Q: What does PBEsol+DMFT give for RhPtNi2Cu4 (Fmm2, orthorhombic)?
A: The computed band gap is 0.0 eV.

Q: What does LMBJ give for CsNaAg2Se2 (P-3m1, trigonal)?
A: The computed band gap is 1.4 eV.

Q: What does DFT-LDA give for Mn3Zn2Al (Cmmm, orthorhombic)?
A: The computed band gap is 0.0 eV.

Q: What does SCAN0 give for Bi2InTe2Se2Cl (Cm)?
A: The computed band gap is 1.6 eV.

Task: estimate the PBEsol+SOC result for Ba3Fe2PbSe9 (P-3m1, trigonal).
Answer: computed band gap 0.0 eV

Q: What does r²SCAN give for SiGe (Imm2, orthorhombic) (-1.6% biaxial strain in the (001) plane)?
A: The computed band gap is 0.2 eV.
In the lab, Si0.5Ge0.5 (alloy, amorphous) shows an optical gap of 1.45 eV (film, hydrogenated a-Si,Ge:H, about 50 at.% Ge, glow discharge, Tauc plot).

Task: estimate the HSE result for GaBP2 (P3m1, trigonal).
Answer: computed band gap 1.1 eV

Task: estimate the MS-PBEl result for Ag2In2SeSTe2 (C2, monoclinic).
Answer: computed band gap 0.3 eV

Q: What does HSE give for YSc2In3Te6 (C2/m, monoclinic)?
A: The computed band gap is 0.2 eV.

Task: estimate the SOGGA11-X result for AcTlTe2 (R-3m, rhombohedral).
Answer: computed band gap 3.3 eV

Q: What does PBEsol+D3(BJ) give for Rb2CdSnBr6 (R3, rhombohedral)?
A: The computed band gap is 1.4 eV.

Q: What does DD-r²SCANH give for FrInO2 (I-42d, tetragonal) (+1% uniaxial strain along [100])?
A: The computed band gap is 4.2 eV.

Task: estimate the HSE result for Cu2HgSnSeS2Te (Cm, monoclinic) (remark: doubtful).
Answer: computed band gap 0.5 eV

Task: estimate the M11 result for CsRbAg2BrCl3 (Cm, monoclinic).
Answer: computed band gap 8.6 eV

Q: What does HSE give for Sr2HgO2Cl2 (C2/m, monoclinic) (+1% biaxial strain in the (001) plane, other dimensions held)?
A: The computed band gap is 4.9 eV.

Q: What does HSE give for In4GaAsSb4 (Imm2) (at 4.5 GPa)?
A: The computed band gap is 0.6 eV.

Task: estimate the HSE result for Nb4N3 (R-3m, rhombohedral).
Answer: computed band gap 0.0 eV
In experiments on Nb4N3 (tetragonal, I4/mmm), the band gap is 0 eV (a metal, no gap).

Q: What does HSE06+D3(BJ) give for 3R-MoSSe (R3m) (-1.5% biaxial strain in the (0001) plane)?
A: The computed band gap is 1.4 eV.
Experiment gives MoSSe (P3m1) an optical gap of 1.78 eV (film, 1 layer, 0 K, photoluminescence of the neutral exciton).

Q: What does r²SCANh give for CaCuTeF (P4/nmm, tetragonal)?
A: The computed band gap is 2.8 eV.

Task: estimate the DFT-LDA result for KGaSnS4 (I-4) (-1.5% biaxial strain in the (001) plane).
Answer: computed band gap 2.5 eV
When unstrained KGaSnS4 (cubic, Pa-3) is measured, the band gap is 2.1 eV.

Task: estimate the HSE result for SnSi2Ge3 (P3m1, trigonal) (-1.5% biaxial strain in the (0001) plane, other dimensions held) (remark: doubtful).
Answer: computed band gap 0.3 eV

Task: estimate the GGA-PBEsol result for LiAuH2 (R-3m, rhombohedral) (-1% uniaxial strain along [11-20]).
Answer: computed band gap 0.0 eV

Q: What does HSE give for Sr2AlTaO6 (I4/m, tetragonal)?
A: The computed band gap is 5.3 eV.

Q: What does r²SCAN+rVV10 give for TiWPtAl5 (Pmm2)?
A: The computed band gap is 0.0 eV.

Q: What does r²SCAN+D4 give for InAl3B2Sb6 (P3m1, trigonal)?
A: The computed band gap is 0.0 eV.

Q: What does HSE give for Sr2ZnSbAs (Cmc21, orthorhombic)?
A: The computed band gap is 0.7 eV.

Task: estimate the HSE result for BaCaBeN2 (Cmcm).
Answer: computed band gap 1.9 eV

Q: What does HSEsol give for A15 Cr3Si?
A: The computed band gap is 0.0 eV.
Experiment gives it a band gap of 0 eV (A15, metallic, no gap).

Task: estimate the WC result for L21 GdPd2In (+2% biaxial strain in the (001) plane).
Answer: computed band gap 0.0 eV

Task: estimate the DSH result for MgH4O2Br2 (C2/m, monoclinic).
Answer: computed band gap 7.9 eV

Q: What does HSE give for Cu3Au-type TaIr3 (at 2 GPa)?
A: The computed band gap is 0.0 eV.

Task: estimate the r²SCAN result for ZnIn2SeS3 (Cm, monoclinic).
Answer: computed band gap 1.7 eV